Calculated properties

compound & symmetry & system & method & result & experimental value \\
\hline
tetragonal silver tantalate & - & at the lattice parameters of NaTaO$_3$ & PBE & highest zone-centre vibration of the computed cell 863.5 cm⁻¹ & - \\
ordered Mg$_{0.25}$Cd$_{0.5}$Hg$_{0.25}$S & P3m1, no. 156 & - & PET-OMat-S (machine-learned potential) & bulk modulus 53 GPa & - \\
W$_2$PtSi$_5$ & P4/mmm, no. 123 & - & PET-OMat-S (machine-learned potential) & energy of formation 0.23 eV/atom & - \\
ordered Hf$_{0.5}$Ti$_{0.5}$C & P4/mmm, no. 123 & - & PBEsol & volume 11.2 Å³/atom & - \\
ordered CsPbBr$_{1.5}$I$_{1.5}$ & Pmmm, no. 47 & under 2 GPa & SevenNet-0 (machine-learned potential) & volume 43.8 Å³/atom & - \\
Nb3V3SnGe & Pmm2 & - & PET-OMat-S (machine-learned potential) & shear modulus (Hill average) 50.15 GPa; Young's modulus (Hill average) 135.1 GPa & - \\
ordered Hf$_{0.5}$Zr$_{0.5}$Se$_2$ & P2$_1$/m, no. 11 & - & LDA & calculated smallest direct gap 0.634 eV & - \\
matlockite PbFCl & - & - & SCAN & calculated band gap 3.75 eV & band gap 5.2 eV (single crystal, reflection spectroscopy) \\
Pb$_2$TeSeO$_6$ & Pm, no. 6 & uniaxial [010] strain of -3% & PBE0@PBE & calculated band gap 4.24 eV & - \\
CdSnO2 & P4/nmm & at 4.5 GPa & r2SCAN & change in volume -6.692 % & - \\
CsLiMoS$_4$ & F-43m, no. 216 & - & PBE & hole mass (harmonic mean over directions) 1.263 m_e & - \\
GaB3N2P2 & Pmm2 & - & PBE+D3(BJ) & hole mass (harmonic mean over directions) 0.526 m_e & - \\